First-principles data

compound	space group	system	expt.	method	remark	result
Rb2SiSb2	Ibam, #72	-	-	DD-r2SCANH	-	calculated E_g 1.55 eV
Cu2NbTi3	P4/mmm, #123	-	-	DFT-PBEsol	-	average DOS within approximately ±0.2 eV of the Fermi level 1.473 states/eV per atom; C11 147.8 GPa; C12 152.2 GPa; C13 129.4 GPa; C33 134.1 GPa; C44 61.26 GPa
GaPd8Ni2	C2/m, #12	spins ferromagnetic	-	DFT (LDA)	doubtful: the smearing may have much effect on the result	net magnetization 0.20 μ_B/atom
ordered Zr0.5Ti0.5GeO4	I-4, #82	-	-	optB88-vdW	-	calculated E_g 2.71 eV
wolframite-type TaGaO4	-	-1% biaxial strain in the (010) plane	-	DFT-r2SCAN	-	strain energy 2.584 meV/atom; average in-plane stress (tensile positive) -3.919 GPa
tetragonal CrB	-	at 10 GPa	CrB (Cmcm) at ambient pressure: volume 8.55 Å³/atom (diffraction)	DFT-PBEsol	-	atomic volume 7.9 Å^3/atom
C2N2Te2	P2_12_12_1, #19	at 4 GPa	-	r2SCAN+D3(BJ)	-	electron effective mass m* 1.28 mₑ
OsSc2LiO6	P2_1/c, #14	+1.5% biaxial strain in the (001) plane	-	DFT-HSE06	-	max. atomic spin moment m_s 2.201 μB
Cs2Rb2Au2PAs	Pm	-	-	DFT-r2SCAN	-	density ρ 5.664 g cm⁻³; average distance from each atom to its closest neighbor 3.009 Å; cell length a 6.400 Å; b-axis lattice constant 6.646 Å; c 6.848 Å; conventional unit-cell parameter β 109.5 °
AgPd2RhMg4	R-3m, #166	-	-	SevenNet-0 (machine-learned potential)	without LO-TO splitting	maximum zone-center phonon frequency (no LO-TO splitting) 248 cm⁻¹
BeHgGeSe4	I-4	-	-	DFT-PBEsol	-	atomic volume 23.6 Å^3/atom
Fe2ZnSe4	C2/m, #12	-	-	vdW-DF2	-	atomic volume 20.9 Å^3/atom
ordered NbReSe2.5Te1.5	P3m1, #156	-	-	PET-OMat-S (machine-learned potential)	doubtful: it includes the strain energy of another functional's geometry	formation energy per atom -0.34 eV/atom
C2H7NS	Cc	at 1.5 GPa	C2H7NS (Cc): a = 5.187, b = 9.311, c = 8.847 Å (193 K, X-ray diffraction, on the paper's own axes)	HSE06+D3	doubtful: two programs disagree under rVV10	b-axis lattice constant 8.762 Å; c 8.739 Å
NiTa3Nb2Ru6	P4mm	-	-	DFT-r2SCAN	-	density ρ 12.66 g cm⁻³; average distance from each atom to its closest neighbor 2.660 Å; cell length a 3.132 Å; c 18.64 Å; ⟨d⟩ from the Ni site to its 8 NNs 2.579 Å
RuTiSi	Pnma, #62	-1.5% biaxial strain in the (001) plane	-	DFT-HSE06	-	strain energy 4.113 meV/atom; average in-plane stress (tensile positive) -2.902 GPa